Relaxed structures from a DFT study of interstitial Cr in Al2O3 (R-3c)

They can include metastable forms and reference structures, such as a clean host or a free molecule. Learned potentials proposed many of the starting structures, and made any amorphous part.

A periodic cell (Al32CrO48, charge +6), relaxed in DD-RSH-CAM:
81
Lattice="-4.7595 -8.2436 0 -9.5189 0 0 -4.7595 -2.7479 -8.6638" pbc="T T T"
Al -9.508 -8.276 -8.43
Al -11.929 -4.116 -8.429
Al -7.117 -4.099 -8.429
Al -14.278 -8.243 -8.201
O -8.73 -6.762 -7.656
O -11.01 -5.547 -7.655
O -8.816 -4.18 -7.654
O -8.577 -9.615 -7.576
O -13.555 -4.252 -7.576
O -6.423 -2.621 -7.576
O -13.307 -9.583 -7.542
O -15.923 -8.415 -7.54
O -11.134 -8.32 -7.54
O -13.603 -6.733 -7.541
O -6.263 -5.483 -7.541
O -11.158 -2.683 -7.541
Al -11.982 -6.874 -6.821
Al -7.094 -6.94 -6.822
Al -9.48 -2.674 -6.822
Al -4.759 -2.749 -6.779
Al -9.519 -5.497 -6.716
Al -16.669 -9.638 -6.263
Al -11.876 -9.618 -6.263
Al -14.289 -5.477 -6.262
O -15.007 -9.779 -5.419
O -10.264 -9.771 -5.411
O -12.587 -8.112 -5.418
O -7.87 -8.059 -5.381
O -15.241 -6.846 -5.418
O -10.207 -6.757 -5.358
O -12.561 -5.645 -5.382
O -8.084 -5.465 -5.361
O -10.265 -4.273 -5.358
O -5.445 -4.007 -5.41
O -8.125 -2.788 -5.381
O -12.846 -2.715 -5.41
Al -9.49 -8.408 -4.596
Al -14.278 -8.245 -4.582
Al -12.054 -4.068 -4.595
Al -7.013 -4.016 -4.595
Cr -9.517 -5.497 -4.332
Al -12.023 -6.978 -4.067
Al -6.983 -6.927 -4.068
Al -4.759 -2.749 -4.081
Al -9.548 -2.586 -4.068
O -6.191 -8.28 -3.252
O -10.912 -8.206 -3.282
O -13.592 -6.987 -3.253
O -8.772 -6.721 -3.305
O -10.953 -5.529 -3.302
O -6.476 -5.35 -3.282
O -8.83 -4.237 -3.305
O -11.167 -2.935 -3.282
O -8.773 -1.223 -3.252
O -3.796 -4.148 -3.245
O -6.45 -2.883 -3.245
O -4.03 -1.215 -3.244
Al -4.748 -5.518 -2.401
Al -7.161 -1.376 -2.4
Al -2.368 -1.357 -2.4
Al -14.278 -8.246 -1.884
Al -9.52 -5.498 -1.947
Al -9.558 -8.321 -1.84
Al -11.943 -4.054 -1.842
Al -7.056 -4.121 -1.841
O -12.614 -8.374 -1.087
O -7.88 -8.311 -1.122
O -5.483 -6.743 -1.087
O -12.774 -5.512 -1.122
O -5.434 -4.261 -1.122
O -7.904 -2.675 -1.123
O -3.114 -2.58 -1.123
O -10.46 -1.38 -1.087
O -5.73 -1.411 -1.121
O -10.222 -6.815 -1.009
O -8.028 -5.448 -1.009
O -10.307 -4.233 -1.007
Al -4.759 -2.752 -0.462
Al -11.92 -6.896 -0.233
Al -7.108 -6.878 -0.234
Al -9.529 -2.719 -0.233

A periodic cell (Al32CrO48, charge +6), relaxed in DD-RSH-CAM with forces of up to 0.12 eV/Å left:
81
Lattice="-4.7595 -8.2436 0 -9.5189 0 0 -4.7595 -2.7479 -8.6638" pbc="T T T"
Al -11.95 -4.122 -8.463
Al -9.504 -8.255 -8.434
Al -7.124 -4.088 -8.415
Al -14.283 -8.218 -8.217
O -8.739 -6.719 -7.657
O -10.983 -5.506 -7.662
O -8.593 -9.604 -7.581
O -11.128 -8.286 -7.558
O -13.557 -4.247 -7.584
O -8.787 -4.088 -7.569
O -11.221 -2.664 -7.587
O -6.414 -2.6 -7.582
O -13.309 -9.567 -7.535
O -15.925 -8.407 -7.53
O -13.588 -6.721 -7.544
O -6.259 -5.472 -7.536
Al -9.593 -2.61 -6.909
Al -7.103 -6.921 -6.811
Al -11.959 -6.829 -6.815
Al -4.749 -2.756 -6.775
Al -9.501 -5.44 -6.679
Al -16.701 -9.62 -6.263
Al -11.795 -9.533 -6.342
Al -14.283 -5.49 -6.263
O -14.985 -9.832 -5.439
O -10.241 -9.756 -5.423
O -12.569 -8.119 -5.429
O -7.866 -8.073 -5.388
O -15.228 -6.87 -5.416
O -10.225 -6.754 -5.384
O -12.567 -5.65 -5.395
O -8.03 -5.455 -5.363
O -5.426 -4.023 -5.402
O -7.934 -2.777 -5.37
O -12.835 -2.724 -5.409
O -10.248 -4.188 -5.336
Al -9.492 -8.384 -4.587
Al -14.254 -8.282 -4.598
Al -12.049 -4.096 -4.592
Al -6.938 -4.146 -4.508
Cr -9.511 -5.523 -4.32
Al -12.005 -6.974 -4.07
Al -6.989 -6.967 -4.071
Al -4.746 -2.745 -4.085
Al -9.669 -2.674 -4.016
O -6.178 -8.32 -3.261
O -10.923 -8.225 -3.28
O -13.582 -7.024 -3.257
O -8.76 -6.763 -3.287
O -10.979 -5.517 -3.291
O -6.449 -5.406 -3.252
O -8.797 -4.211 -3.274
O -8.753 -1.313 -3.336
O -3.811 -4.162 -3.244
O -11.233 -2.929 -3.23
O -6.434 -2.908 -3.245
O -4.036 -1.218 -3.244
Al -4.746 -5.537 -2.405
Al -7.161 -1.393 -2.423
Al -2.395 -1.357 -2.378
Al -9.536 -5.489 -1.963
Al -9.569 -8.308 -1.856
Al -14.293 -8.247 -1.891
Al -11.962 -4.051 -1.828
Al -7.085 -4.128 -1.829
O -12.632 -8.382 -1.119
O -7.887 -8.31 -1.122
O -5.486 -6.749 -1.091
O -12.792 -5.511 -1.113
O -5.453 -4.273 -1.122
O -7.907 -2.67 -1.118
O -3.138 -2.573 -1.087
O -10.465 -1.379 -1.087
O -5.729 -1.406 -1.121
O -10.23 -6.81 -1.004
O -8.047 -5.449 -0.999
O -10.318 -4.231 -0.99
Al -4.792 -2.771 -0.451
Al -7.118 -6.876 -0.27
Al -11.934 -6.897 -0.246
Al -9.54 -2.717 -0.227

A periodic cell (Al32CrO48, charge +6), relaxed in DD-RSH-CAM with forces of up to 0.15 eV/Å left:
81
Lattice="-4.7595 -8.2436 0 -9.5189 0 0 -4.7595 -2.7479 -8.6638" pbc="T T T"
Al -9.527 -8.275 -8.434
Al -7.172 -4.078 -8.429
Al -11.925 -4.03 -8.369
Al -14.301 -8.251 -8.209
O -8.772 -6.752 -7.675
O -11.061 -5.532 -7.701
O -8.856 -4.175 -7.661
O -8.592 -9.617 -7.579
O -13.571 -4.251 -7.576
O -6.438 -2.619 -7.573
O -13.324 -9.581 -7.539
O -15.948 -8.394 -7.532
O -11.153 -8.32 -7.547
O -13.622 -6.73 -7.539
O -6.298 -5.468 -7.524
O -11.157 -2.646 -7.519
Al -11.989 -6.875 -6.809
Al -7.141 -6.925 -6.799
Al -9.48 -2.673 -6.786
Al -4.775 -2.743 -6.768
Al -9.563 -5.494 -6.708
Al -11.889 -9.613 -6.26
Al -16.675 -9.623 -6.244
Al -14.291 -5.479 -6.213
O -15.005 -9.769 -5.391
O -10.275 -9.763 -5.403
O -12.601 -8.114 -5.408
O -7.875 -8.071 -5.387
O -15.248 -6.85 -5.407
O -10.262 -6.769 -5.392
O -12.586 -5.633 -5.391
O -8.067 -5.479 -5.391
O -10.272 -4.234 -5.365
O -5.462 -4 -5.405
O -8.121 -2.767 -5.391
O -12.85 -2.717 -5.409
Al -9.499 -8.381 -4.605
Al -14.281 -8.241 -4.577
Al -12.033 -4.065 -4.588
Al -7.05 -4.025 -4.622
Cr -9.513 -5.506 -4.341
Al -12.007 -6.934 -4.091
Al -7.007 -6.945 -4.067
Al -4.762 -2.752 -4.084
Al -9.544 -2.619 -4.053
O -10.911 -8.179 -3.291
O -8.776 -6.756 -3.3
O -10.981 -5.5 -3.29
O -6.447 -5.378 -3.298
O -8.777 -4.218 -3.272
O -11.176 -2.924 -3.263
O -6.182 -8.292 -3.246
O -13.573 -7.013 -3.248
O -3.804 -4.151 -3.249
O -6.473 -2.884 -3.233
O -8.752 -1.286 -3.176
O -4.045 -1.214 -3.244
Al -7.074 -1.279 -2.485
Al -4.73 -5.537 -2.404
Al -2.377 -1.371 -2.405
Al -9.543 -5.482 -1.968
Al -7.051 -4.241 -1.968
Al -14.285 -8.263 -1.87
Al -11.951 -4.061 -1.857
Al -9.539 -8.295 -1.842
O -12.612 -8.403 -1.072
O -7.88 -8.316 -1.111
O -5.488 -6.753 -1.085
O -12.794 -5.514 -1.124
O -5.471 -4.268 -1.141
O -7.99 -2.799 -1.073
O -3.134 -2.584 -1.127
O -10.473 -1.391 -1.067
O -5.76 -1.405 -1.137
O -10.233 -6.807 -1.001
O -8.04 -5.459 -1.018
O -10.335 -4.239 -0.982
Al -4.786 -2.76 -0.472
Al -11.929 -6.869 -0.223
Al -7.119 -6.872 -0.224
Al -9.673 -2.737 -0.129
